Calculations on Au3 La1 Si2 (C2/m, monoclinic) with DFT-r2SCAN yield a mean atomic volume of 19.7 Å3/atom.
With r2SCAN+rVV10, we obtain for Ba4 N1 P1 (P2/m, monoclinic) a density ρ of 3.91 g/cm^3.
With r2SCAN+rVV10, we obtain for Fe2TaTe3 (P21/m) a G-modulus of 21.6 GPa, an elastic modulus of 53.1 GPa, a Poisson's ratio (μ) of 0.23, a density ρ of 7.83 g/cm^3, a bulk modulus under hydrostatic loading of 28.4 GPa and an A<sub>U</sub> of 2.7.
Calculations on Cu1 In1 Pd6 (P4/mmm, tetragonal) with DFT-r2SCAN yield an interband ε<sub>2</sub> at 3 eV of 9.2 and an interband ε<sub>2</sub> at 5 eV of 6.4.
With r2SCAN+rVV10, we obtain for Ba2 Cl5 Rb1 (Immm, orthorhombic) a hull distance of 93 meV per atom, an energy of cohesion of 4.23 eV per atom and a density ρ of 3.29 g/cm^3.
With r2SCAN+rVV10 shifted to the HSE06 gap, we obtain for Cl1 I5 Tl2 Zr1 (I4mm, tetragonal) a refractive index n (λ → ∞) of 2.33, an electronic dielectric constant of 5.44, a n(589 nm) of 2.57, a zero-frequency electronic birefringence Δn(0) of 0.011, a birefringence at 589 nm of 0.026 and an absorption threshold for vertical transitions at α = 1 μm⁻¹ of 2.48 eV.
With DFT-r2SCAN, we obtain for Ge2 In3 Rh1 Y3 (P-62m, hexagonal) a wavelength at the reflectance minimum of 410 nm and a reflectance at the dip of 47 %.
Calculations on B1 Fe1 Ta1 (P-62m, hexagonal) with DFT-r2SCAN yield a closest Fe–B contact distance of 2.15 angstrom and a closest Ta–B contact distance of 2.41 angstrom.
With DFT-r2SCAN, we obtain for ScZrCu2 (Cmcm) a Zr NQCC (absolute value) of 8.39 MHz and a highest-frequency Zr NQR line of 2.38 MHz.
With DFT-r2SCAN, we obtain for Ag6 In2 Sn1 (P-1, triclinic) a formation enthalpy of -0.01 eV per atom.
With DFT-r2SCAN, we obtain for Co1 Ir4 Ni1 (Cmc2<sub>1</sub>, orthorhombic) a ⟨V<sub>Bader</sub>⟩(Co) of 9.6 Å³, a ⟨V<sub>Bader</sub>⟩(Ni) of 9.9 Å³ and a ⟨V<sub>Bader</sub>⟩(Ir) of 14.9 Å³.
Calculations on Cl5 Mn2 Tl1 (Cmcm, orthorhombic) with r2SCAN+U+rVV10 yield a hole effective mass along b of 11 m₀, a m<sub>h</sub>* (∥ c) of 11 m₀ and a hole mass along the a-axis of 29 m₀.
With DFT-r2SCAN, we obtain for Ac2 Mn1 O2 Se2 (P-4m2, tetragonal) a hull distance of 0.0 meV per atom, an energy of cohesion of 5.70 eV per atom, a density ρ of 7.23 g/cm^3 and a formation enthalpy with spin-orbit coupling of -2.692 eV per atom.
With DFT-r2SCAN, we obtain for Ba4 In2 Mg1 (R-3m, rhombohedral) a Mg-site V<sub>zz</sub> of 0.02 ×10²¹ V/m², an In-site V<sub>zz</sub> of 0.12 ×10²¹ V/m², a quadrupole asymmetry parameter for indium of 0.00, an In NQCC (absolute value) of 2.28 MHz and a highest-frequency In NQR line of 0.380 MHz.
Calculations on B2 K3 La1 O6 (Pnnm, orthorhombic) with DFT-r2SCAN yield a calculated direct gap E<sub>g</sub>^dir of 3.62 eV.
Calculations on Li1 O6 Os1 Sr3 (R-3c, rhombohedral) with DFT-r2SCAN yield an electron effective mass in the ab plane of 4.1 m₀ and an electron m* (∥ c) of 3.8 m₀.
Calculations on TbRhIn (P-62m) with DFT-r2SCAN yield a closest Rh–In contact distance of 2.74 angstrom and a closest Tb–Rh contact distance of 3.00 angstrom.
Calculations on YCu2InO4 (P-3m1) with r2SCAN + spin-orbit coupling yield a r2SCAN+SOC band gap of 0.89 eV.
Calculations on Bi6 Mn1 Se10 (R-3m, rhombohedral) with r2SCAN+rVV10 yield an average Bader charge of Bi of 1.10 e, an average Bader charge of Mn of 1.18 e and an average Bader charge of Se of -0.78 e.
Calculations on SiBr<sub>3</sub> (hexabromodisilane) (C2/m, monoclinic) with r2SCAN+rVV10 yield a formation enthalpy of -0.83 eV per atom.
Calculations on La<sub>6</sub>CmO<sub>12</sub> (R-3, rhombohedral) with DFT-r2SCAN yield a number of electrons in occupied 5d states per La atom of 1.1, an occupied La 5d band centre relative to the VBM of -1.81 eV, a number of electrons in occupied 4f states per La atom of 0.2, an occupied La 4f band centre relative to the VBM of -0.85 eV, a number of electrons in occupied 6d states per curium atom of 1.5 and an ε_6d − E<sub>VBM</sub> (Cm, occupied states) of -2.80 eV.
With DFT-r2SCAN, we obtain for Cu1 Ge1 Mg2 (P2<sub>1</sub>/m, monoclinic) a closest Cu–Ge contact distance of 2.50 angstrom and a closest Mg–Cu contact distance of 2.71 angstrom.
Calculations on Cl6 Cs4 Pb1 (R-3c, rhombohedral) with DFT-HSE06 yield a calculated bandgap of 5.18 eV. Measurements on it find an optical gap of 4.37 eV (optical absorption).
Calculations on RbKVSe2S (C2/m) with r2SCAN+rVV10 yield an average Bader charge of Rb of 0.82 e, an average Bader charge of K of 0.82 e, an average Bader charge of V of 1.42 e, an average Bader charge of Se of -1.02 e and an average Bader charge of S of -1.03 e.
Calculations on Ga1 Mg1 Sc2 (Fm-3m, cubic) with DFT-r2SCAN yield a wavelength at the reflectance minimum of 390 nm and a reflectance at the dip of 46 %.
With DFT-r2SCAN, we obtain for Sb5 W1 Zr10 (I422, tetragonal) a W-site V<sub>zz</sub> of 16.8 ×10²¹ V/m² and a quadrupole asymmetry parameter for tungsten of 0.00.
Calculations on Po2 Sr1 Tl2 (R-3m, rhombohedral) with r2SCAN+rVV10 yield a calculated bandgap of 1.19 eV.
Calculations on K2Li2HfSe4 (C2/m) with DFT-r2SCAN yield an electron density-of-states effective mass of 1.7 m₀, a conduction-band effective DOS at room temperature of 5.8e+19 cm⁻³, a gap to the next-higher conduction band of 1.38 eV, a hole mass of 0.74 m₀, a m<sub>dh</sub>* of 1.9 m₀ and an effective DOS N<sub>v</sub> (T = 300 K) of 6.5e+19 cm⁻³.
Calculations on Li<sub>2</sub>CN<sub>2</sub> (lithium cyanamide) (I4/mmm, tetragonal) with DFT-r2SCAN yield an average Bader charge of Li of 0.89 e, an average Bader charge of C of 1.75 e and an average Bader charge of N of -1.76 e.
With DFT-r2SCAN, we obtain for Sc2TaRh5B2 (P4/mbm) a g(E<sub>F</sub>) of 0.31 per eV per atom.
With DFT-r2SCAN, we obtain for La2 Pd3 Rh1 Sn2 (P3m1, trigonal) an interband ε<sub>2</sub> at 3 eV of 9.2 and an interband ε<sub>2</sub> at 5 eV of 8.1.
With DFT-r2SCAN, we obtain for CaAcSnN3 (Pmmn) a calculated bandgap of 0.96 eV.